DFT results

Within DFT (PBEsol), neutral C in an interstitial position in NiPdP [P31m, #157] (27-atom cell) is found to have a near-Fermi-level density of states (DOS, window half-width ≈ 0.4 eV) of 0.535 states/eV per atom. Within DFT (PBE), the (0001) surface of InGaO3 [R-3] (18.8 Å film) (remark: doubtful: it includes the strain energy of another functional's geometry) is found to have a surface formation energy of 1.07 J m⁻². A Te-for-P substitution in Ru2LaP2 [I4/mmm, #139] (1 in 10) was studied in LAK (remark: doubtful: it includes the strain energy of another functional's geometry), where its ΔE_sub equals 1.71 eV. Within DFT (PBEsol), the (11-20) surface plane of wurtzite aluminum nitride [P63mc, #186] (9.3 Å film) is found to have a mean distance to the closest neighbouring atom of 1.850 Å, a slab thickness between the outermost nuclei of 7.802 Å and a minimum nearest-neighbour distance of 1.797 Å. ordered Mn3Si0.75Ge0.25 [Pm-3m, #221] was studied in MACE-MPA-0 (machine-learned potential), where its Hill-averaged shear modulus GH equals 79.98 GPa, its Young's modulus E in the Hill approximation equals 203.4 GPa, its highest zone-center phonon frequency of the computed cell equals 317.8 cm-1 and its excess enthalpy over a mechanical mixture of Fm-3m Mn3Si and Fm-3m Mn3Ge equals 4.126 meV per atom. A Zn-for-Ga substitution in Al2GaP3 [P3m1, #156] (1 in 4) was studied in DFT (LDA), where its ΔE_sub equals 1.06 eV. Within PBE+D3(BJ), ordered Mg0.5Zn0.5Br2 [C2/m, #12] is found to have a Hill-averaged shear modulus GH of 11.18 GPa, a Young's modulus E in the Hill approximation of 28.57 GPa and an isotropic Poisson ratio (VRH) of 0.278. A 2D slab of ordered In0.5Ga0.5Se was studied in DFT (PBE) (remark: doubtful), where its electron affinity equals 4.60 eV. A Ti-for-vanadium substitution in sulvanite VCu3S4 (1 in 4) was studied in DFT (PBE), where its a-axis lattice constant equals 5.456 Å, its average of the 4 shortest interatomic distances from the doping site equals 2.282 Å and its volume change per atom equals 1.151 %. Within DFT (PBEsol), ordered AlP0.2As0.8 [R3m, #160] is found to have a ΔEf of -0.46 eV/atom. A 2D slab of 4H-lead iodide (3 layers) was studied in DFT (LDA), where its valence band maximum below the vacuum level equals 6.13 eV. The (110) surface plane of tetragonal germanium disulfide [I-42d, #122] (9.8 Å film) was studied in HSE06@PBE, where its theoretical band gap equals 3.10 eV. Experiment gives bulk GeS2 (amorphous, glass) an optical gap of 3.2 eV (approximate). Within PBE+D3(BJ), the (010) surface plane of ordered Sn0.5Si0.5O2 [Cmmm, #65] (6.4 Å film) (remark: doubtful: it includes the strain energy of another functional's geometry) is found to have a surface formation energy of 1.22 J m⁻². Neutral antisite Ga on the Sb sublattice (site 2 of 2) in Ga4In2P3Sb3 [Pmm2, #25] (24-atom cell) was studied in DFT (r2SCAN), where its mean outward displacement of first-shell atoms from the defect site equals -0.157 Å and its largest host-atom relaxation distance equals 0.221 Å. Within DFT (LDA), a sheet of CdMnCl4 [P2/m] (1 layer) is found to have a net magnetization of 0.83 μB/atom. Within DFT (LDA), the (100) surface of FeCl2 [P42/mnm] (5.9 Å film) (remark: not the ground state) is found to have a theoretical band gap of 0.00 eV. Within DFT (PBEsol), Pt2Sn3 [P63/mmc] is found to have a near-Fermi-level density of states (DOS, window half-width ≈ 0.2 eV) of 0.334 states/eV per atom. Within HSE06@PBE, the (110) surface of LiAgCl2 [P4/mmm] (5.3 Å film) is found to have a theoretical band gap of 3.21 eV. Within DFT (LDA), Ga4AlP5 [R3m] (remark: without LO-TO splitting) is found to have a highest optical phonon frequency at Γ of 456 cm-1. Al3InC2O2 [P3m1] was studied in SevenNet-0 (machine-learned potential) (remark: doubtful: the cell and its end members may not have kept one structure), where its excess enthalpy over a mechanical mixture of P3m1 In2CO and P3m1 Al2CO equals 37.21 meV per atom. Within PW91, GaInZnTe4 [I-4, #82] is found to have a mh* (harmonic average over directions) of 0.195 m_0. Within DFT (PBEsol), the (11-20) surface plane of cobalt aluminide [P-6m2, #187] (5.4 Å film) is found to have a work function Φ of 4.20 eV. Within PET-OMat-S+D3(BJ) (machine-learned potential), Al2InAsSb2 [Cm, #8] is found to have an average volume per atom of 28.6 A^3/atom. Within DFT (r2SCAN), NiPdSi2 [Pmn21, #31] is found to have a near-Fermi-level density of states (DOS, window half-width ≈ 0.4 eV) of 0.270 states/eV per atom. Within PET-OMAD-S (machine-learned potential), wurtzite boron phosphide is found to have an average volume per atom of 11.6 A^3/atom. When BP (F-43m) is measured, the volume is 11.68 Å³/atom (diffraction). Within hybrid DFT (HSE06), Mg2FeNiF8 [Immm] is found to have a theoretical band gap of 3.26 eV. Within PBE+D3(BJ), a Bi-for-S substitution (next to 3 Ti) in SnTiS4 [P-3m1, #164] (under -1.2% of biaxial strain in the (0001) plane, 1 in 16) is found to have an a-axis lattice constant of 3.488 Å, a unit-cell parameter c of 11.61 Å, an average of the 3 shortest interatomic distances from the doping site of 2.989 Å and a volume change per atom of 1.486 %. Within PET-OMat-S (machine-learned potential), the (100) surface plane of B19 IrMo [Pmma, #51] (11.1 Å film) is found to have a surface formation energy of 2.35 J m⁻². Within DFT (PBEsol), CoFeReTi [P4mm, #99] is found to have a near-Fermi-level density of states (DOS, window half-width ≈ 0.2 eV) of 1.245 states/eV per atom, a mean magnitude of the group velocity on the Fermi surface of 1.890 10⁵ m/s, a degree of spin polarisation around EF of -27.86 % and a largest on-site spin moment of 1.513 μ_B. Within DFT (PBE), Cu substituting for Zn in MgZn3O4 [P-43m] (16.7% Cu) is found to have a total spin moment ms of the cell of 1 μ_B and a largest on-site spin moment of 0.562 μ_B. Within EAM (force field), the (001) surface plane of Au4Pd [C2/m, #12] (12.0 Å film) is found to have a surface formation energy of 1.14 J m⁻². Neutral antisite As on the Ge sublattice (site 1 of 2) in a sheet of GeAsSe (24-atom cell) was studied in DFT (PBEsol), where its electron affinity equals 4.34 eV.